{"compound": "VZn3", "space_group": "Pm-3m", "system": "biaxial ε_∥ = -4.5%, (001) plane", "observed": "unstrained VZn3 (Pm-3m): volume 14.24 Å³/atom (diffraction)", "method": "DFT-LDA", "volume [Å³/atom]": 12.3}
{"compound": "Ga6InP2Sb5", "space_group": "R3m", "method": "SevenNet-l3i5 (machine-learned potential)", "volume [Å³/atom]": 27.5}
{"compound": "Mg4S9Ta2", "space_group": "P-3c1", "method": "HSE06@PBE", "calculated band gap [eV]": 2.09}
{"compound": "Ag3Pt", "space_group": "Pm-3m", "method": "DFT (PBEsol)", "bulk modulus [GPa]": 153}
{"compound": "Mo3ReS8", "space_group": "Pmm2", "system": "uniaxial strain ∥ [100]: +1%, transverse dimensions constant", "method": "GFN1-xTB (tight binding)", "density of states within about 0.4 eV of the Fermi level [states/eV per atom]": 0.232}
{"compound": "ClGa2P", "space_group": "P-6m2", "method": "rev-vdW-DF2", "volume [Å³/atom]": 28.8}
{"compound": "GeSSe", "space_group": "P3m1", "method": "PBE+D3(BJ)", "elastic constant C33 [GPa]": 33.91, "elastic constant C44 [GPa]": 11.11}
{"compound": "CdHgS3Zn", "space_group": "P3m1", "method": "Stillinger-Weber (force field)", "shear modulus (Hill average) [GPa]": 33.75, "Young's modulus (Hill average) [GPa]": 88.47, "elastic constant C11 [GPa]": 127.9, "elastic constant C12 [GPa]": 53.28, "elastic constant C13 [GPa]": 51.95, "elastic constant C33 [GPa]": 131.0}
{"compound": "ordered CdS0.5Se0.25Te0.25", "space_group": "Cm", "method": "r2SCAN meta-GGA", "volume [Å³/atom]": 28.6}
{"compound": "Cu6Se5Te", "space_group": "P3m1", "system": "biaxial ε_∥ = +2%, (0001) plane", "method": "DFT (PBE)", "remark": "doubtful: the k-mesh, or the interpolation on it, may be too coarse", "density of states within about 0.4 eV of the Fermi level [states/eV per atom]": 0.386}
{"compound": "GaAlAs2", "space_group": "Pm", "method": "DFT (PBEsol)", "remark": "doubtful: it relaxed to a cell whose proportions differ from the given one's by over 8%", "volume [Å³/atom]": 22.8}
{"compound": "AsB2Sb", "space_group": "P-4m2", "system": "under biaxial strain of +2% in the (001) plane, other dimensions fixed", "method": "HSE06 hybrid DFT", "calculated smallest direct gap [eV]": 1.480}
{"compound": "ordered W0.75Mo0.25Se2", "space_group": "Pmm2", "system": "biaxial ε_∥ = +1.5%, (010) plane", "method": "PBE+D3(BJ)", "lattice constant a [Å]": 3.330, "lattice constant b [Å]": 12.70, "lattice constant c [Å]": 5.767, "density [g/cm³]": 8.710, "mean distance to the nearest neighbour [Å]": 2.543, "shortest distance from Mo to its first shell of neighbours [Å]": 2.540}
{"compound": "Zr4TaC5", "space_group": "I4/mmm", "method": "DFT (PBE)", "remark": "doubtful: it includes the strain energy of another functional's geometry", "formation energy [eV/atom]": -0.88}
{"compound": "CuGaSTe", "space_group": "I212121", "method": "PET-OMAD-S (machine-learned potential)", "bulk modulus [GPa]": 64}
{"compound": "B2N3Sc", "space_group": "Cm", "system": "biaxial ε_∥ = +1%, (001) plane", "method": "DFT (PBE)", "calculated band gap [eV]": 0.57}
{"compound": "ZrCd2", "space_group": "I4/mmm", "method": "DFT (PBE)", "formation energy [eV/atom]": -0.12}
{"compound": "ordered Ge0.25Si0.75", "space_group": "Cmcm", "system": "under uniaxial strain of +3% in the [001] direction", "method": "r2SCAN meta-GGA", "lattice constant a [Å]": 7.756, "lattice constant b [Å]": 10.86, "lattice constant c [Å]": 4.000, "density [g/cm³]": 3.093, "mean distance to the nearest neighbour [Å]": 2.365, "shortest distance from Ge to its first shell of neighbours [Å]": 2.406}
{"compound": "InN4Y3", "space_group": "R-3m", "system": "under uniaxial strain of -0.8% in the [0001] direction", "method": "r2SCAN0", "calculated smallest direct gap [eV]": 3.518}
{"compound": "PtTe", "space_group": "P63mc", "method": "r2SCAN meta-GGA", "remark": "doubtful: it includes the strain energy of another functional's geometry", "formation energy [eV/atom]": -0.12}
{"compound": "ordered PbHf0.5Ti0.5O3", "space_group": "P4mm", "method": "DFT (PBEsol)", "bulk modulus [GPa]": 124}
{"compound": "ordered Si0.5Ge2.5Sb4", "space_group": "Pm", "method": "r2SCAN meta-GGA", "density of states within about 0.4 eV of the Fermi level [states/eV per atom]": 0.343}
{"compound": "ordered W0.5Mo0.5Al5", "space_group": "P312", "system": "under uniaxial strain of +0.75% in the [1-100] direction", "method": "r2SCAN meta-GGA", "density of states within about 0.4 eV of the Fermi level [states/eV per atom]": 0.168, "energy relative to the unstrained cell [meV/atom]": 0.630, "uniaxial stress, positive in tension [GPa]": 1.787}
{"compound": "Au3Sb2Sn", "space_group": "Cmmm", "method": "r2SCAN meta-GGA", "remark": "doubtful: it includes the strain energy of another functional's geometry", "formation energy [eV/atom]": 0.05}
{"compound": "high quartz (silicon(IV) oxide)", "system": "biaxial ε_∥ = +1.6%, (0001) plane", "method": "PET-MAD-S 1.6 (machine-learned potential)", "energy relative to the unstrained cell [meV/atom]": 3.108, "mean in-plane stress, positive in tension [GPa]": 2.288}
{"compound": "Al2CoPt", "space_group": "P4/mmm", "system": "pressurized to 6 GPa", "method": "EAM (force field)", "volume [Å³/atom]": 13.3}
{"compound": "AsCdPd5", "space_group": "P4/mmm", "system": "under uniaxial strain of -0.75% in the [001] direction", "method": "DFT (PBE)", "density of states within about 0.2 eV of the Fermi level [states/eV per atom]": 0.362, "energy relative to the unstrained cell [meV/atom]": 0.268, "uniaxial stress, positive in tension [GPa]": -0.860}
{"compound": "CuNSr", "space_group": "P63/mmc", "method": "r2SCAN meta-GGA", "lowest optical phonon at the zone centre (negative if imaginary) [cm⁻¹]": 101.4}
{"compound": "ordered Ge0.75Si0.25", "space_group": "R3m", "system": "biaxial ε_∥ = -1.5%, (0001) plane", "method": "DFT (PBEsol)", "remark": "without LO-TO splitting", "highest zone-center phonon frequency [cm-1]": 405}
{"compound": "AlGa2N6Sc3", "space_group": "P3m1", "method": "DFT (PBE)", "mean electron effective mass [m_e]": 0.27}
{"compound": "Ag2NaS4Sb", "space_group": "I-42m", "method": "DFT (PBE)", "volume [Å³/atom]": 26.0}
{"compound": "HfSSe", "space_group": "P3m1", "system": "under uniaxial strain of +2% in the [11-20] direction", "method": "PBE+D3(BJ)", "volume [Å³/atom]": 23.1}